| crystal | symmetry | method | theoretical bandgap [eV] | expt. |
|---|---|---|---|---|
| rhombohedral MgMn2MoO6 | #146 | HSE06 | 1.74 | - |
| cubic W6OsGa | #200 | r2SCAN | 0.00 | - |
| trigonal BaTa2O6 | #162 | DD-r2SCANH with spin-orbit coupling | 7.19 | BaTa2O6 (orthorhombic): band gap = 4.1 eV |
| hexagonal RbZnP | #194 | HSE06 | 1.50 | - |
| orthorhombic TlTaS3 | #62 | PBE | 0.63 | optical gap = 0.78 eV (at an unstated temperature) |
| VClF2 | P42/mnm | r2SCAN | 0.45 | - |
| orthorhombic YMgFeCo | #51 | r2SCAN | 0.00 | - |
| monoclinic BiTaO3Se | #11 | HSE06 | 2.04 | - |
| orthorhombic Li2MgSiSe4 | #33 | DD-r2SCANH with spin-orbit coupling | 4.52 | - |
| orthorhombic EuSc2ThO6 | #31 | r2SCAN | 0.71 | - |
| monoclinic Na2CoO3 | #12 | r2SCAN | 0.36 | - |
| hexagonal Co8Ni3Cu3 | #187 | r2SCAN | 0.00 | - |